Calculated properties

## TiSTe in P-3m1
DFT (LDA) results
volume: 20.6 Å³/atom

## CsClF6 in R-3m, +1% uniaxial deformation along [11-20]
SCAN+rVV10 results
volume: 16.6 Å³/atom

## Al5CuCo2 in Pm
DFT (r2SCAN) results
volume: 12.9 Å³/atom

## NdTeSe2O in P4/nmm
DFT (r2SCAN) results
volume: 23.4 Å³/atom

## Zr2HfSSe5 in Cm
r2SCAN+D3(BJ) results
volume: 25.0 Å³/atom

## MoNbN in P4/nmm, (001) plane strained biaxially by -2%
DFT (r2SCAN) results
volume: 12.1 Å³/atom

## CrPt5 in P4/mmm
MACE-MPA-0 (machine-learned potential) results
volume: 15.1 Å³/atom

## Cr3Si-type RhNb3
DFT (r2SCAN) results
volume: 17.0 Å³/atom
experiment: volume 16.73 Å³/atom (diffraction)